| crystal | symmetry | system | functional | remark | result | expt. |
|---|---|---|---|---|---|---|
| Ge₂SeTe | - | atomically thin sheet, in-plane uniaxial ε = +2%, ⊥ shortest lattice translation | rev-vdW-DF2 | - | average electron effective mass 0.36 m_0 | - |
| Fe₂PbSb₃O₈ | No. 40 | - | PBE+U | - | volume per atom 16.4 Å^3/atom | - |
| Sc₃Y₂N₅ | No. 139 | - | PET-OMAD-S (machine-learned potential) | - | E_form -1.96 eV atom⁻¹ | - |
| LaB5C | P4mm | - | MACE-MPA-0 (machine-learned potential) | - | E_form -0.49 eV atom⁻¹ | - |
| Ta3Ti2C5 | C2/m | - | r2SCAN | - | electronic density of states near the Fermi level (within about 0.2 eV) 0.285 states/eV per atom | - |
| LaLuGa₂O₆ | No. 123 | - | PBE | - | E_form -2.47 eV atom⁻¹ | - |
| Cd₄S₃Se | No. 156 | - | PBE+D3(BJ) | - | volume per atom 25.8 Å^3/atom | - |
| Al₂O₃ | No. 160 | (0001)-plane biaxial strain: -2% | PBE | without LO-TO splitting | highest-frequency Γ mode without LO–TO splitting 904 cm⁻¹ | unstrained Al2O3 (corundum, R-3c): highest zone-centre phonon = 751 cm⁻¹ (ceramic, Raman backscattering) |
| hexagonal WSi₂ | No. 180 | (112̄0)-plane biaxial strain: -1% | PBEsol | - | volume per atom 13.1 Å^3/atom | unstrained WSi2 (I4/mmm): volume = 13.48 Å³/atom (diffraction) |
| Zn₄ZrP₂As₂ | No. 123 | (001)-plane biaxial strain: +2% | PBEsol | - | volume per atom 19.7 Å^3/atom | - |
| Ag4In7Sn | P-43m | - | r2SCAN+D3(BJ) | - | electronic density of states near the Fermi level (within about 0.4 eV) 0.372 states/eV per atom | - |
| GaAlP2 | P3m1 | at 8 GPa | LDA | - | volume per atom 18.6 Å^3/atom | - |